First-principles data

PBE+D3 run on monoclinic nickel tungstate [#13] finished: volume = 10.6 Å³/atom [experiment: volume = 10.65 Å³/atom (diffraction)]